Computed values

InGaAs2 (indium gallium arsenide) [#123] / LAK / density of states within about 0.2 eV of the Fermi level: 0.343 states/eV per atom / mean Fermi velocity: 9.364 10⁵ m/s
MgCdZn2O4 (magnesium cadmium zinc oxide) [#156], (0001)-plane biaxial strain: -2.25%, cell clamped out of plane / HSE06@PBE / calculated band gap: 1.92 eV
δ-AuSn [P63/mmc] / PBE+rVV10L / density of states within about 0.2 eV of the Fermi level: 0.327 states/eV per atom / mean Fermi velocity: 11.39 10⁵ m/s
Al3SbAs2 [#156], -3% isotropic strain within the (0001) plane / MACE-MPA-0 (machine-learned potential) (remark: without LO-TO splitting) / highest zone-center phonon: 365 cm-1
SrVO3 (strontium vanadium oxide) [#221], lattice fixed to that of SrMoO3 / HSE06 / magnetic moment: 0.20 μB/atom
HfTaCN [#156] / SevenNet-l3i5 (machine-learned potential) / formation energy: -1.13 eV/atom
Ba2AlTaO6 (barium aluminum tantalum oxide) [#225], Fm-3m starting geometry / LDA / volume: 12.3 Å³/atom
Sn2Si3Ge5 [#160], -0.75% isotropic strain within the (11-20) plane / PBE / strain normal to the (11-20) plane: 0.405 %
RbBSe3 [#14] / r2SCAN / electron effective mass: 1.03 m_e
Zn2SSe [#156] / PBE+D3 (remark: doubtful: it includes the strain energy of another functional's geometry) / formation energy: -0.78 eV/atom
alpha-PbO2-type SnO2 [#60] / PBEsol / calculated band gap: 0.93 eV [lab value: SnO2 (Pbcn): band gap = 3.74 eV (film, optical transmission)]
intermetallic TaNbCo6 [#123], [001] axis strained uniaxially by +4.5% / PBEsol / mean transverse strain: -1.328 %